{"formula": "AgCl", "sg": "P63mc", "xc": "GGA-PBE", "volume [Å³/atom]": 28.0, "experimental value": "AgCl (Fm-3m): volume 21.33 Å³/atom (diffraction)"}
{"formula": "monoclinic MnCrSi₂", "sg": "P2₁", "case": "uniaxial strain ∥ [010]: +2%", "xc": "GGA-PBE", "volume [Å³/atom]": 12.0}